First-principles data

CaP3O8F (P21) was studied in DFT (r2SCAN), where its cell volume per atom equals 13.5 A^3/atom.
When Ca2Sb (I4mm) is measured, the volume is 30.04 Å³/atom (diffraction). Within DFT-PBE, Ca2Sb (calcium antimonide) (I4/mmm) is found to have a cell volume per atom of 31.9 A^3/atom.
Within r²SCAN+rVV10, PbHgCl6 (lead mercury chloride) (C2) is found to have a cell volume per atom of 27.6 A^3/atom.
In the lab, CaLu2S4 (Pnma) shows a volume of 22.62 Å³/atom (diffraction). CaLu2S4 (calcium lutetium sulfide) (Imma) was studied in DFT (r2SCAN), where its cell volume per atom equals 24.0 A^3/atom.
MgPd2In (Fm-3m) was studied in DFT (r2SCAN), where its cell volume per atom equals 16.6 A^3/atom.
Within DFT-PBE, Sr2Ta3N6 (strontium tantalum nitride) (C2/m) is found to have a cell volume per atom of 14.1 A^3/atom.
Within r²SCAN+rVV10, K2Au2ZrTe4 (potassium gold zirconium telluride) (P42/mcm) is found to have a cell volume per atom of 32.1 A^3/atom.
eta-Hf3N2 was studied in DFT (r2SCAN), where its cell volume per atom equals 13.9 A^3/atom.
Within DFT (r2SCAN), LaRu2B2 (lanthanum ruthenium boride) (Fddd) is found to have a cell volume per atom of 15.1 A^3/atom.
Within DFT (r2SCAN), LaCoSi3O9 (P-6c2) is found to have a cell volume per atom of 12.1 A^3/atom.
Ni5Al3Si7 (C2) was studied in DFT (r2SCAN), where its cell volume per atom equals 13.3 A^3/atom.
Within rev-vdW-DF2, AgSnF7 (silver tin fluoride) (P-1) is found to have a cell volume per atom of 14.7 A^3/atom.
Within optB86b-vdW, TlBiCl6 (thallium bismuth chloride) (R3) is found to have a cell volume per atom of 29.4 A^3/atom.
Within r²SCAN+U, SrLaNi2O6 (R32) is found to have a cell volume per atom of 11.2 A^3/atom.
CaAgAl2 intermetallic (Cmcm) was studied in DFT (r2SCAN), where its cell volume per atom equals 20.4 A^3/atom.
Within DFT-PBE, NbRh4 intermetallic (I4/m) is found to have a cell volume per atom of 14.7 A^3/atom.
IrSbTe (P213) was studied in DFT (r2SCAN), where its cell volume per atom equals 22.3 A^3/atom.
ScCu2GeSi (P4/mmm) was studied in DFT (r2SCAN), where its cell volume per atom equals 15.1 A^3/atom.
As measured, RbLiS (P4/nmm) has a volume of 23.67 Å³/atom (diffraction). Within r²SCAN+rVV10, RbLiS (rubidium lithium sulfide) (P4/nmm) is found to have a cell volume per atom of 23.0 A^3/atom.
In2CrGeO8 (Amm2) was studied in DFT-PBE, where its cell volume per atom equals 13.9 A^3/atom.
K2Sn2S5 (potassium tin sulfide) (C2/c) was studied in r²SCAN+rVV10, where its cell volume per atom equals 26.1 A^3/atom.
Within r²SCAN+rVV10, Li8HgCd3Cl16 (lithium mercury cadmium chloride) (P2/m) is found to have a cell volume per atom of 21.2 A^3/atom.
CsRu2Se2 (cesium ruthenium selenide) (I4/mmm) was studied in DFT-PBE, where its cell volume per atom equals 24.4 A^3/atom.
AlTe2 (aluminum telluride) (C2/m) was studied in optB88-vdW, where its cell volume per atom equals 32.4 A^3/atom.
In experiments on LiTiO(PO4) (P-1), the volume is 10.91 Å³/atom (diffraction). Within DFT (r2SCAN), triclinic lithium titanyl phosphate is found to have a cell volume per atom of 10.8 A^3/atom.
Within HSE06+D3, InAlI4 (I-42m) is found to have a cell volume per atom of 40.8 A^3/atom.
Within rev-vdW-DF2, Te3I (R-3m) is found to have a cell volume per atom of 34.3 A^3/atom.
BiUO (bismuth uranium oxide) (P4/nmm) was studied in DFT (r2SCAN), where its cell volume per atom equals 21.5 A^3/atom.
As measured, Ca2P2Se6 (P21/c) has a volume of 24.90 Å³/atom (diffraction). Ca2P2Se6 (R-3) was studied in DFT (r2SCAN), where its cell volume per atom equals 28.2 A^3/atom.
Within r²SCAN+rVV10, RbLaPt4 intermetallic (Pmma) is found to have a cell volume per atom of 20.1 A^3/atom.
cubic perovskite cesium strontium chloride was studied in DFT (r2SCAN), where its cell volume per atom equals 36.5 A^3/atom.
Within DFT (r2SCAN), ordered Hf0.5Zr0.5O2 (P-4m2) is found to have a cell volume per atom of 11.2 A^3/atom.